First-principles data

Compound; Symmetry; System; Functional; Remark; Result; observed
Pb5HfTi4O15; Cm; neutral Pb vacancy (site 4 of 5), 25-atom cell; r2SCAN+rVV10; doubtful: the moment doesn't fit the electron count, so bands are partly filled on this k-mesh; "computed maximum bandgap in the neighbourhood of the Fermi energy 2.372 eV; computed energy separation between the highest filled and lowest empty states 0.000 eV"; -
theta-aluminum oxide; -; -; DFT (LDA); -; "computed maximum bandgap in the neighbourhood of the Fermi energy 4.593 eV; computed energy separation between the highest filled and lowest empty states 4.593 eV"; band gap 7.4 eV (θ)
wurtzite zinc selenide; P6₃mc; Cu on the Zn site (Cu_Zn), under +2% of biaxial strain in the (0001) plane, 16.7% Cu; DFT (PBEsol); -; "computed maximum bandgap in the neighbourhood of the Fermi energy 0.966 eV; computed energy separation between the highest filled and lowest empty states 0.000 eV"; undoped ZnSe (P63mc): band gap 2.79 eV (single crystal, 295 K, photoconductivity maximum)
monoclinic AlAs₅GaIn₃; Cm; -; LAK; -; "computed maximum bandgap in the neighbourhood of the Fermi energy 0.697 eV; computed energy separation between the highest filled and lowest empty states 0.697 eV"; -
Hf₂S₃Se; -; neutral S vacancy defect (Vac_S) (site 1 of 3) in a sheet, 36-atom cell; DFT (r2SCAN); doubtful: the moment doesn't fit the electron count, so bands are partly filled on this k-mesh; "computed maximum bandgap in the neighbourhood of the Fermi energy 1.563 eV; computed energy separation between the highest filled and lowest empty states 0.000 eV"; -
monoclinic InO₇ScSi₂; C2; Mg on the In site (Mg_In), 1 in 4; DFT (PBE); -; "computed maximum bandgap in the neighbourhood of the Fermi energy 3.600 eV; computed energy separation between the highest filled and lowest empty states 0.000 eV"; -
oldhamite (calcium sulfide); -; neutral S vacancy defect (Vac_S), 32-atom cell; HSE06@PBE; -; "computed maximum bandgap in the neighbourhood of the Fermi energy 2.662 eV; computed energy separation between the highest filled and lowest empty states 0.885 eV"; undoped CaS (Fm-3m): band gap 4.5 eV
triclinic HfCl₄ (hafnium tetrachloride); P1̄; neutral Cl vacancy defect (Vac_Cl) (2-fold site), 30-atom cell; PBE+D3(BJ); -; "computed maximum bandgap in the neighbourhood of the Fermi energy 2.542 eV; computed energy separation between the highest filled and lowest empty states 0.993 eV"; -
hexagonal MoSe₄W; P6̄m2; neutral Mo-on-W antisite defect (Mo_W), under +0.75% of biaxial strain in the (0001) plane, 24-atom cell; hybrid DFT (HSE06); -; "computed maximum bandgap in the neighbourhood of the Fermi energy 1.267 eV; computed energy separation between the highest filled and lowest empty states 1.267 eV"; Mo0.5W0.5Se2 (monolayer, P63/mmc): optical gap 1.65 eV (monolayer, 12 K, photoluminescence)
Sn2SeS3; R-3m; Cl substituting for S, 1 in 12; optB88-vdW; -; "computed maximum bandgap in the neighbourhood of the Fermi energy 0.629 eV; computed energy separation between the highest filled and lowest empty states 0.000 eV"; -
triclinic BC₇Li₈; P1̄; middle pair; DFT (PBE); -; "computed maximum bandgap in the neighbourhood of the Fermi energy 2.369 eV; computed energy separation between the highest filled and lowest empty states 2.369 eV"; -
monoclinic AlBInN₃; Cm; -; revTPSS; -; "computed maximum bandgap in the neighbourhood of the Fermi energy 0.744 eV; computed energy separation between the highest filled and lowest empty states 0.744 eV"; -
monoclinic LaLuO₈Ta₂; C2; -; HSE06@PBE; -; "computed maximum bandgap in the neighbourhood of the Fermi energy 5.855 eV; computed energy separation between the highest filled and lowest empty states 5.855 eV"; -
rhombohedral O₈S₂V; R3; N on the O site (N_O) (site 8 of 8), 1 in 24; hybrid DFT (HSE06); -; "computed maximum bandgap in the neighbourhood of the Fermi energy 2.574 eV; computed energy separation between the highest filled and lowest empty states 2.574 eV; total spin moment per cell 2 μB; largest single-site spin moment (m_max) 0.816 μB"; -
triclinic Na₄SnO₄ (sodium orthostannate); P1̄; -; RPBE; -; "computed maximum bandgap in the neighbourhood of the Fermi energy 2.427 eV; computed energy separation between the highest filled and lowest empty states 2.427 eV"; -
monoclinic Cd₄S₂SeTe; Pm; neutral Cd-on-Te antisite defect (Cd_Te), 32-atom cell; DFT (LDA); -; "computed maximum bandgap in the neighbourhood of the Fermi energy 0.506 eV; computed energy separation between the highest filled and lowest empty states 0.000 eV"; -